compound & symmetry & theory & remark & maximum zone-center phonon frequency (no LO-TO splitting) [cm^-1] & experimental value \\
\hline
CuFeV2O7 & C2, No. 5 & r²SCAN+U & without LO-TO splitting & 894 & - \\
K2GeAs2 & Ibam & r²SCAN+rVV10 & without LO-TO splitting & 275 & - \\
CuIn4SnS8 & R3m, No. 160 & r²SCAN & without LO-TO splitting & 335 & - \\
In2(N2H6)F8·2H2O & P-1, No. 2 & r²SCAN+rVV10 & without LO-TO splitting & 3265 & - \\
SrLaAgTe2Se & Cmcm, No. 63 & r²SCAN+rVV10 & without LO-TO splitting & 155 & - \\
Ni4Pt & I4/m & r²SCAN & without LO-TO splitting & 255 & - \\
BaCa2Y6O12 & P-6 & r²SCAN & without LO-TO splitting & 620 & - \\
FeSn2(BO3)2 & C2/m & r²SCAN+U+rVV10 & without LO-TO splitting & 1295 & - \\
WOI3 & P42/mnm & r²SCAN+U+rVV10 & without LO-TO splitting & 485 & - \\
alpha-sodium cobalt oxide & - & r²SCAN+U & without LO-TO splitting & 614 & highest zone-centre phonon 586.4 cm⁻¹ (alpha, three-layer hexagonal cell, powder, 300 K, Raman) \\
C14 WFe2 & - & r²SCAN & without LO-TO splitting & 434 & - \\
Sr2HfRuO6 & I4/m, No. 87 & PBEsol+U & without LO-TO splitting & 812 & - \\